First-principles data

When FePt₂Ni [P4/mmm] ((001) plane strained biaxially by -1.5%) is calculated with HISS, the calculated band gap is 0.0 eV.
We ran WC on TiCr2 [Fd-3m] (at 12 GPa) and found that its calculated band gap is 0.0 eV.
We ran optB86b-vdW on PdAuAg₂In₆ [P2] (fixed PdAuAg₂Sn₆ cell) and found that its density of states within about 0.2 eV of the Fermi level is 0.410 states/eV per atom.
When MnIr₃Al₂ [P4/mmm] is calculated with DFT (PBEsol) (remark: not the ground state), the density is 14.08 g/cm³, the mean distance to the nearest neighbour is 2.582 Å, the lattice constant a is 2.998 Å, the lattice constant c is 8.996 Å and the mean distance from the Ir site to its first shell of neighbours is 2.733 Å.
When SeO₂ [Pmc2₁] (under an applied pressure of 2 GPa) is calculated with rev-vdW-DF2, the volume is 13 Å³ per atom. Experiment gives SeO2 (P42/mbc) at ambient pressure a volume of 14.75 Å³/atom (286 K, diffraction).
We ran SCAN on CdTlN₃O₆ [R3] and found that its calculated smallest direct gap is 2.545 eV.
When TaVMn [Imma] is calculated with r2SCAN meta-GGA, the calculated band gap is 0.0 eV.
We ran PBEsol+DMFT on YSc₄Mn₅ [P4/mmm] and found that its largest lasting moment of a d shell in the paramagnet is 2.865 μB and its largest instantaneous moment of a d shell is 3.174 μB.
When Al₄SnSiS₂ [I4̄] is calculated with DFT (PBEsol), the mean electron mass is 0.33 electron masses.
When NiAlAsSe [R3m] (fixed ZnAlAsSe cell) is calculated with HSE06 hybrid DFT (remark: doubtful), the net moment is 0.4 μB per atom.
When Pt₃CuGe₆ [R3̄m] (under uniaxial strain of +3% in the [0001] direction) is calculated with DFT (PBEsol), the calculated band gap is 0.0 eV.
When ZrS₃ [P2₁/m] (+4.5% [001]/[010] shear strain) is calculated with HSE06+D3, the mean electron mass is 0.69 electron masses.
We ran optPBE-vdW on Ti3Co2NiSi3 [Cm] and found that its density of states within about 0.2 eV of the Fermi level is 0.585 states/eV per atom.
When IrCo₄Ni₂ [R3m] ((0001) plane strained biaxially by -3%) is calculated with DFT (PBEsol), the net moment is 1.1 μB per atom.
We ran SCAN+rVV10 on PbZrS₃ [Pm3̄m] and found that its median energy of the optical transitions is 3.012 eV.
When La₂AgSi [Fm3̄m] is calculated with r2SCAN+rVV10, the density of states within about 0.2 eV of the Fermi level is 0.920 states/eV per atom and the mean Fermi velocity is 2.521 10⁵ m/s.